First-principles data

crystal  symmetry  method  result  expt.
monoclinic LiCrSi2O6  #15  r2SCAN+rVV10  largest atomic moment 2.37 μB; magnetisation 0.00 T; lead of parallel spins over the best other order -4 meV per magnetic atom  LiCrSi2O6 (monoclinic pyroxene, low-temperature, P21/c): ordered moment 2.06 μB (powder, for Cr, neutron diffraction)
Cs2AuCrBr6  I4/mmm  r2SCAN+rVV10  density 5.41 g/cm³; energy above competing phases 98 meV/atom; cohesive energy 3.06 eV/atom  -
rhombohedral KInCr2O8  #148  r²SCAN  net magnetic moment 0.00 μB per atom  -
double perovskite Sr2NiIrO6  #14  r2SCAN+U  largest atomic moment 1.70 μB; magnetisation 0.00 T; lead of parallel spins over the best other order -15 meV per magnetic atom  -